Computed values

* CoTi [No. 221]: PBEsol cell parameter a 2.937 Å, ρ 7.002 g/cm^3, average nearest-neighbor distance 2.543 Å, shortest Co–X distance (X in the first shell) 2.543 Å, longest Co bond length in the first coordination shell 2.543 Å; vs measured: a = 2.992 Å (X-ray diffraction)
* GaBP2 [No. 164]: r2SCAN near-Fermi-level density of states (DOS, window half-width ≈ 0.2 eV) 0.280 states/eV per atom
* AlGa2As3 [No. 44], +1% isotropic strain within the (001) plane: LDA volume per atom 22.5 Å^3/atom
* AlCuAsCl [No. 160], -2.4% isotropic strain within the (0001) plane: PBEsol electron effective mass 0.19 m_0
* GaBNP [No. 187]: LDA near-Fermi-level density of states (DOS, window half-width ≈ 0.2 eV) 0.246 states/eV per atom
* Ga5AlAs6 [Cm], +0.8% uniaxial strain along [001]: PBEsol volume per atom 23.1 Å^3/atom
* TiMo [P4/mmm]: revTPSS volume per atom 16.0 Å^3/atom
* EuSrSeTe [R3m]: MACE-MPA-0 (machine-learned potential) lowest optical-branch frequency at the BZ center (negative for an imaginary mode) 81.27 cm⁻¹
* Rh3Si2 [No. 164], -2% isotropic strain within the (0001) plane: PBEsol lowest optical-branch frequency at the BZ center (negative for an imaginary mode) 184.2 cm⁻¹
* NbTaN2 [No. 5], +1% isotropic strain within the (010) plane: RPBE theoretical energy band gap 0.00 eV
* InSc3Y2As6 [No. 8]: PBE volume per atom 22.7 Å^3/atom
* PtPdSi2 [No. 11]: TPSS near-Fermi-level density of states (DOS, window half-width ≈ 0.2 eV) 0.265 states/eV per atom